Simulation summary

[MACE-MPA-0 (machine-learned potential)] YScSn in P4/nmm: volume = 26.8 Å³ per atom
[PET-OMat-S (machine-learned potential)] AgCuZnSiSe4 in I-4: volume = 23.4 Å³ per atom
[r2SCAN+SOC] HgTe in F-43m, -3% biaxial strain in the (001) plane: volume = 34.7 Å³ per atom [experiment: unstrained HgTe (F-43m): volume = 33.50 Å³/atom (diffraction)]
[DFT-PBEsol] ZrRhNiGa in F-43m: volume = 14.7 Å³ per atom
[DFT (LDA)] HfTaNb4N6 in P-6m2: volume = 10.6 Å³ per atom
[PET-OMAD-S (machine-learned potential)] Ga2AsPS6Se2 in P1: volume = 23.4 Å³ per atom
[DFT-HSE06] Ti4AgAl5 in P4/mmm: volume = 16.1 Å³ per atom
[DFT-r2SCAN] SrCo2O3 in Cmmm: volume = 13.0 Å³ per atom
[DFT-r2SCAN] BaS2 in Immm: volume = 30.6 Å³ per atom [experiment: BaS2 (C2/c): volume = 29.04 Å³/atom (diffraction)]
[GFN1-xTB (tight binding)] In4P2AsSb in I-4: volume = 28.6 Å³ per atom
[DFT-r2SCAN] Mg2MoPt3 in P4/mmm: volume = 15.4 Å³ per atom
[MACE-MPA-0 (machine-learned potential)] CrFe2ZnN in P4/mmm: volume = 11.0 Å³ per atom
[DFT (LDA)] Sr2ZnO3 in Immm: volume = 14.2 Å³ per atom
[HSEsol] WP2 in C2/m: volume = 14.2 Å³ per atom [experiment: volume = 14.60 Å³/atom (diffraction)]
[DFT-r2SCAN] IrPd3 in Pm-3m: volume = 14.6 Å³ per atom
[r2SCAN+rVV10] Sn3PtS7Te in R3m: volume = 23.9 Å³ per atom
[DFT-PBEsol] L12 ZrPt3: volume = 16.0 Å³ per atom [experiment: volume = 15.88 Å³/atom (diffraction)]
[DFT-r2SCAN] L12 MnNi3 in Pm-3m: volume = 11.2 Å³ per atom [experiment: volume = 11.60 Å³/atom (diffraction)]
[DFT-PBEsol] YScPt4Zn6 in Immm: volume = 16.3 Å³ per atom
[DFT-HSE06] Cu2MnZrTe4 in Fmm2: volume = 30.1 Å³ per atom
[r2SCAN+SOC] GeSiC in P3m1, -3% uniaxial strain along [0001]: volume = 13.9 Å³ per atom
[HISS] Rb5NaSOTe in P4mm: volume = 41.8 Å³ per atom
[DFT-HSE06] LaMnCoGe2 in I-4m2 (remark: doubtful): volume = 19.3 Å³ per atom
[DFT-r2SCAN] MoTa2NbC4 in P4/mmm: volume = 11.0 Å³ per atom